Simulation summary

PBEsol predicts that a S dopant on a Se site in NiSe2 (Pa-3) (1 out of 16) has a cell parameter a of 5.812 angstrom, an average distance from the dopant site to its 4 nearest neighbors of 2.356 angstrom and a relative change in volume per atom of -0.998 %.

PBE gives a Bi dopant on a Si site (next to 4 C) in GeSi2C2Sn (P3m1) (1 out of 8) (remark: doubtful: it includes the strain energy of another functional's geometry) a substitution energy of 1.8 eV.

PBE predicts that B-type Sc2O3 (C2/m) (remark: doubtful: it includes the strain energy of another functional's geometry) has a formation enthalpy of -3.6 eV/atom. Measurements on Sc2O3 (Ia-3) find a formation enthalpy of -1909.9 kJ/mol, or -3.959 eV/atom (298 K).

PBE gives RhCo (P63/mmc) a calculated energy band gap of 0.0 eV.

LDA predicts that an As dopant on a Se site (site 4 of 4) in NbWS2Se2 (Pm) (12.5% As substitution) has a density of states N(E) averaged over approximately E_F ± 0.4 eV of 0.484 states/eV per atom.

PBE predicts that the Ga3As2Sb (010) surface (Imm2) (d_slab = 18.6 Å) has a conduction band minimum below the vacuum level of 4.0 eV.

vdW-DF-cx predicts that the AlCu (11-20) surface (P-6m2) (d_slab = 9.7 Å) (remark: doubtful: it includes the strain energy of another functional's geometry) has a surface energy of 1.6 J/m^2.

PBE predicts that LaB6 (Pm-3m) (remark: doubtful: it includes the strain energy of another functional's geometry) has a formation enthalpy of -0.5 eV/atom. In experiments on it, the formation enthalpy is -0.5928 eV/atom (298 K, solution calorimetry in Pt).

PBE gives neutral Pb on the Ba site in Ba2PbTiO6 (P4mm) (40-atom supercell, elemental reference states) a ΔE_f of 4.0 eV.

r2SCAN gives the GeSiO4 (100) surface (P-421m) (d_slab = 8.7 Å) (remark: doubtful: it includes the strain energy of another functional's geometry) a surface energy of 1.3 J/m^2.

PBE gives the Hf3ZrN4 (100) surface (Imm2) (d_slab = 4.8 Å) a density of states N(E) averaged over approximately E_F ± 0.2 eV of 0.658 states/eV per atom.

r2SCAN predicts that the TaNbC2 (11-20) surface (R-3m) (d_slab = 6.3 Å) (remark: doubtful) has a density of states N(E) averaged over approximately E_F ± 0.2 eV of 0.410 states/eV per atom.

PBEsol predicts that a B dopant on a Ge site (site 2 of 2) in SnGe2WO8 (Cmm2) (1 out of 4) has a cell parameter a of 6.532 angstrom, a length of lattice vector b of 6.509 angstrom, a cell length c of 6.219 angstrom, an average distance from the dopant site to its 6 nearest neighbors of 2.030 angstrom and a relative change in volume per atom of 1.785 %.

LAK predicts that a neutral Al-on-As antisite in Al2AsP (P-4m2) (32-atom cell) has a total magnetic moment per cell of 2 μB and a max. atomic spin moment m_s of 0.190 μB.

PBE gives a P dopant on an O site (site 1 of 2) in PbAl2SnO6 (R3) (8.33% P substitution) a cell parameter a of 5.475 angstrom, a cell length c of 14.45 angstrom, an average distance from the dopant site to its 3 nearest neighbors of 2.473 angstrom and a relative change in volume per atom of 8.605 %.

PBE predicts that MoFeCo2P2 (P-62m) has a density of states N(E) averaged over approximately E_F ± 0.4 eV of 0.753 states/eV per atom, a spin polarisation in the vicinity of the Fermi level of -19.95 % and a max. atomic spin moment m_s of 1.818 μB.

rSCAN gives the LaCu2Si2 (100) surface (I4/mmm) (d_slab = 4.1 Å) a calculated energy band gap of 0.0 eV. When bulk LaCu2Si2 (ThCr2Si2 type, I4/mmm) is measured, the band gap is 0 eV (a metal, no gap).

r²SCAN+SOC predicts that a (100) film of NbMo5 (about 8 Å thick ({111} on the underlying cubic axes), with W for the outermost Mo) has a WF of 4.2 eV.

PBEsol gives the SnGeO4 (100) surface (Cmmm) (d_slab = 6.5 Å) a conduction band minimum below the vacuum level of 7.0 eV.

r2SCAN gives a two-dimensional (2D) nanosheet of Mo2S3Se (Pm) (1-layer) a calculated energy band gap of 1.7 eV. Experimentally, Mo2S3Se (alloy, P63/mmc) has an optical gap of 1.79 eV (1 layer, photoluminescence).

PBEsol predicts that the TaTiRu2 (110) surface (P4/mmm) (d_slab = 8.8 Å) has a density of states N(E) averaged over approximately E_F ± 0.2 eV of 0.727 states/eV per atom.

BLYP predicts that the PdNi2 (100) surface (Immm) (d_slab = 4.0 Å) has a total magnetic moment per atom of 0.6 μ_B/atom.

PBE predicts that the (110) surface of MoCrAl (I4mm) (8.8 Å film) (remark: doubtful) has a surface energy of 2.1 J/m^2.

RPBE gives the (11-20) surface of Cd2SeTe (P3m1) (4.5 Å film) a conduction band minimum below the vacuum level of 3.4 eV.